Simulation summary

MS-B86bl gives ordered TiGa0.5Al0.5 in Fm-3m a volume of 15.9 Å³/atom.
PBEsol gives Cu4NbZn in F-43m a volume of 12.8 Å³/atom.
MACE-MPA-0 (machine-learned potential) gives ordered Ba0.25Ca0.75Te in Pm-3m a lowest optical phonon at the zone centre (negative if imaginary) of 42.92 cm⁻¹.
HSE06 gives beryllium in P6_3/mmc (shear strain of +1.8% between the [0001] and [11-20] directions) a density of states within about 0.2 eV of the Fermi level of 0.054 states/eV per atom.
optPBE-vdW predicts that ordered Mg0.4Cd0.6Se0.2S0.8 in Cm has a volume of 25.7 Å³/atom.
PET-OMAD-S (machine-learned potential) gives PbGe3Si8 in P3m1 an elastic constant C44 of 33.43 GPa, a Poisson's ratio (Hill average) of 0.275, a longitudinal speed of sound in a polycrystal of 5.526 km/s, a transverse speed of sound in a polycrystal of 3.079 km/s and an elastic Debye temperature of 364.4 K.
rev-vdW-DF2 gives Rb2CaMgF6 in Fm-3m a calculated smallest direct gap of 6.789 eV.
r2SCAN+D3(BJ) predicts that NbOCl2Br in C2/m (at 4 GPa) has a lattice constant a of 12.07 Å, a lattice constant b of 3.763 Å, a lattice constant c of 10.55 Å, a density of 4.140 g/cm³, a mean distance to the nearest neighbour of 2.201 Å and a shortest distance from O to its first shell of neighbours of 1.898 Å.
HSE06 predicts that Zr2Pd2AlSb in I-42d has a lowest optical phonon at the zone centre (negative if imaginary) of 110.9 cm⁻¹.
HSE06 gives TaVAl in Imma a density of states within about 0.4 eV of the Fermi level of 0.559 states/eV per atom and a highest zone-centre vibration of the computed cell of 540.9 cm⁻¹.
r2SCAN gives AlIn5P6 in R3 (remark: doubtful: two programs disagree under PBEsol) a formation energy of -0.43 eV/atom.
MACE-MPA-0 (machine-learned potential) gives CuPt3Y2 in R-3m an elastic constant C44 of 38.58 GPa, a Poisson's ratio (Hill average) of 0.331, a longitudinal speed of sound in a polycrystal of 4.096 km/s, a transverse speed of sound in a polycrystal of 2.059 km/s and an elastic Debye temperature of 260.5 K.
PBEsol+D3 gives PbCdF6 in R-3 a lowest optical phonon at the zone centre (negative if imaginary) of 45.78 cm⁻¹.
MACE-MPA-0 (machine-learned potential) predicts that CdAu2GeSeSTe2 in Cm has a formation energy of -0.17 eV/atom.
Measurements on unstrained AgCNS (C2/c) find a highest zone-centre phonon of 2150 cm⁻¹ (powder, Raman). PBEsol gives AgCNS in R3m (uniaxial strain ∥ [1-100]: +1.5%) (remark: without LO-TO splitting) a highest zone-center phonon frequency of 2164 cm-1.
PBEsol predicts that LaZnSi in Imma has a bulk modulus of 82 GPa.
r2SCAN predicts that MgSiAs2 in Cm has a mean distance from the As site to its first shell of neighbours of 2.386 Å.
LAK predicts that AlLaCl6 in Fm-3m has a calculated band gap of 4.49 eV.
HSE06 gives L12 GaFe3 in Pm-3m (+2% (001) biaxial strain) (remark: without LO-TO splitting) a highest zone-center phonon frequency of 295 cm-1.
r2SCAN predicts that InSc6N7 in R-3 has a volume of 11.6 Å³/atom.
HSE06 predicts that ordered NiAl0.75In1.25 in P-43m has a volume of 17.8 Å³/atom.
vdW-DF3-opt1 gives ordered Zn0.75Cd0.25Sn2 in Pm-3m a volume of 25.3 Å³/atom.
SOGGA11 predicts that ordered GeS0.25Se0.5Te0.25 in R3m (remark: doubtful: it relaxed to a cell whose proportions differ from the given one's by over 8%) has a volume of 21.1 Å³/atom.
SCAN+rVV10 gives InB3P3As in P3m1 a density of states within about 0.2 eV of the Fermi level of 0.176 states/eV per atom.
PBEsol gives Ag3LiI4 in I-42m (+2% (001) biaxial strain) a volume of 33.3 Å³/atom.
LDA gives CaC2 in P42/mnm a lowest optical phonon at the zone centre (negative if imaginary) of -103.7 cm⁻¹.
PBEsol predicts that tantalum arsenide in I4_1md (external pressure of 8 GPa) has a volume of 16.4 Å³/atom.
LAK predicts that FeCo4Mn in P3m1 has a net magnetic moment of 2.28 μB/atom.
optPBE-vdW predicts that tetrataenite (FeNi) (uniaxial strain ∥ [100]: +1.5%) (remark: without LO-TO splitting) has a highest zone-center phonon frequency of 279 cm-1.
PBEsol+D3 gives ordered Al2Se1.5S1.5 in Cm (remark: doubtful: it includes the strain energy of another functional's geometry) a formation energy of -1.02 eV/atom.
HSEsol gives ZnSn2PbS4 in Cm a calculated band gap of 1.32 eV.
SevenNet-l3i5 (machine-learned potential) predicts that AlBaF6 in Fm-3m has a lowest optical phonon at the zone centre (negative if imaginary) of -94.15 cm⁻¹.